Calculations on Ba$_{2}$ZrTiO$_{6}$ (Pmm2, No. 25) (+1.5% uniaxial strain along [001]) with r²SCAN yield a lattice parameter along the a axis of 4.106 angstrom, a cell parameter along the b axis of 8.112 angstrom, a cell length c of 4.238 angstrom, a crystallographic density D$_{x}$ of 5.996 g/cm^3, a mean nearest-neighbour (NN) spacing of 2.145 angstrom and a minimum distance from Ba to its nearest neighbors of 2.829 angstrom.

Calculations on HfZr$_{4}$CN$_{4}$ (R$\bar{3}$m, No. 166) with DFT-LDA yield a DOS near E$_{F}$ (about ±0.2 eV) of 0.301 states/eV per atom.

With PBE+D3(BJ), we obtain for MoPF (P$\bar{6}$m2, No. 187) a V/N of 14.5 Å3/atom.

Calculations on Be$_{4}$TiV (F$\bar{4}$3m, No. 216) (+0.8% biaxial strain in the (110) plane) with GGA-PBEsol yield a net magnetic moment μ of 0.38 μ_B/atom.

With GGA-PBEsol, we obtain for Pt$_{7}$Si$_{4}$ (Imm2, No. 44) (at 2 GPa) a V/N of 14.4 Å3/atom.

Calculations on HfZr2NbO8 (Pmm2) (+1% biaxial strain in the (001) plane) with GGA-PBEsol yield a V/N of 11.0 Å3/atom.

Calculations on monoclinic InGaAl2P4 (Pm) (+2.25% shear, axes [001] and [100]) with GGA-PBE yield an E(ε) − E(0) of 1.216 meV/atom and a shear stress τ of 0.796 GPa.

With DFT-LDA, we obtain for WMoTe4 (P-6m2) (at 4.5 GPa) (remark: doubtful) a hole conductivity effective mass (directional harmonic mean) of 1.179 m_e.

In the lab, AlIn3P4 (alloy, P63mc) shows a band gap of 2.05 eV (nanostructure, 300 K, cathodoluminescence). Calculations on AlIn3P4 (Cm) with SCAN yield a calculated direct gap E$_{g}$,dir of 1.550 eV.

Calculations on Sr$_{4}$As$_{2}$O (I4/mmm, No. 139) with GGA-PBE yield a lowest zone-center optical phonon frequency (negative if imaginary) of 28.50 cm⁻¹.

Calculations on Sn4Se5S3 (Cm) (Cm order with 50% unlike pairs) with PET-MAD-S 1.6+D3(BJ) (machine-learned potential) yield a ΔE relative to the Cm ordered structure (58% unlike pairs) of -0.391 meV/atom.

With vdW-DF, we obtain for ordered W$_{0.5}$Mo$_{0.5}$Se$_{2}$ (P$\bar{6}$m2, No. 187) (-0.8% biaxial strain in the (0001) plane) an electron effective mass m* of 0.52 m_e.

Calculations on AgAlPt3O8 (R3m) (+2% biaxial strain in the (0001) plane) with GGA-PBE (remark: doubtful) yield a hole conductivity effective mass (directional harmonic mean) of 4.410 m_e.

Calculations on GeScGaTe$_{4}$ (R3m, No. 160) with rev-vdW-DF2 yield a V/N of 28.2 Å3/atom.

Calculations on InGaAlAs$_{3}$ (P3m1, No. 156) with SevenNet-l3i5 (machine-learned potential) (remark: without LO-TO splitting) yield a highest optical phonon frequency at Γ of 317 cm⁻¹.

In experiments on NbMn2 (C14, P63/mmc), a = 4.88, c = 7.98 Å. Calculations on NbMn$_{2}$ Laves phase (no spin) with GGA-PBE yield a lattice parameter along the a axis of 4.810 angstrom, a cell length c of 7.874 angstrom, a crystallographic density D$_{x}$ of 8.539 g/cm^3 and a mean nearest-neighbour (NN) spacing of 2.508 angstrom.